Simulation summary

At the HSEsol level, orthorhombic RbPS₃ (space group Immm) shows a computed smallest direct gap of 2.656 eV.
At the HSE06 level, tetragonal GaAlPSb (space group P4̄m2) (at a pressure of 3 GPa) shows a computed smallest direct gap of 1.056 eV.
According to LDA, CaMg5Se6 (space group C2/m) (-1% biaxial strain in the (100) plane) has a computed smallest direct gap of 2.234 eV.
At the HSEsol level, half-Heusler NbRuSb (space group F-43m) (-3.6% biaxial strain in the (001) plane) shows a computed smallest direct gap of 2.017 eV.
According to HSE06, orthorhombic RbBa₂TaO₅ (space group Immm) (lattice parameters set to RbSr₂TaO₅ values) has a computed smallest direct gap of 5.060 eV.
In experiments on unstrained InSe (P-6m2), the band gap is 1.31 eV (4 K, near-band-edge photoluminescence peak). At the HSE06+D3 level, epsilon-InSe (space group P-6m2) (+3.38% shear strain between [1-100] and [0001]) shows a computed smallest direct gap of 1.216 eV, an energy relative to the unstrained cell of 0.567 meV/atom and a shear stress of 0.172 GPa.
At the r²SCAN level, hexagonal Ba₂Mg₂Sb₂O (space group P6₃/mmc) shows a computed smallest direct gap of 1.722 eV.
At the PBE0+SOC level, Ba4AsTe2I (space group I4/mmm) shows a computed smallest direct gap of 2.025 eV.
At the HSE06 level, rhombohedral Cd₄HgS₃Te₂ (space group R3m) shows a computed smallest direct gap of 0.349 eV and a hole mass (harmonic mean over directions) of 0.248 m_e.
At the LMBJ level, orthorhombic Ga₂STe₂ (space group Imm2) shows a computed smallest direct gap of 2.342 eV.
At the HSE06 level, hexagonal BaCdOS (space group P6₃mc) shows a computed smallest direct gap of 3.049 eV.
According to HSE06, SnSi2 (space group I-4m2) (on the lattice of GeSi2) has a computed smallest direct gap of 0.553 eV.
At the HSE06 level, monoclinic ScBiO₃ (space group C2/m) shows a computed smallest direct gap of 4.127 eV.
At the MS0 level, AgZnPO4 (space group I-4) (-0.8% biaxial strain in the (001) plane) shows a computed smallest direct gap of 2.644 eV.
At the HSE06 level, Ba4SeTe3 (space group Pmmm) (-1.6% biaxial strain in the (001) plane) shows a computed smallest direct gap of 2.280 eV.
At the HSE06 level, tetragonal Ba₂Sc₂O₅ (space group P4/mmm) shows a computed smallest direct gap of 2.947 eV.
At the HSE06 level, rhombohedral Sn₃S₅Se (space group R3) shows a computed smallest direct gap of 2.243 eV.
According to HISS+SOC, Pb2CaSnTe4 (space group P2/m) has a computed smallest direct gap of 0.172 eV.
According to rVV10, Hf2PtS6 (space group P-3m1) (-2% uniaxial strain along [11-20]) has a computed smallest direct gap of 1.345 eV.
At the AM05 level, SrZrSO6 (space group P312) shows a computed smallest direct gap of 2.433 eV.
According to r2SCAN50, monoclinic Rb₂ThAu₂Te₄ (space group C2/m) (lattice parameters set to K₂ThAu₂Te₄ values) has a computed smallest direct gap of 3.215 eV.
At the HSE06 level, rhombohedral Sc₆WO₁₂ (space group R3̄) shows a computed smallest direct gap of 4.925 eV.
At the HSE06 level, tetragonal Cs₂PdH₄ (space group P4₂/mnm) (uniaxial [001] strain of +2.4%) shows a computed smallest direct gap of 4.154 eV.
According to PBEsol+SOC, cubic ZrPtGe (space group F4̄3m) (at a pressure of 3 GPa) has a computed smallest direct gap of 1.712 eV.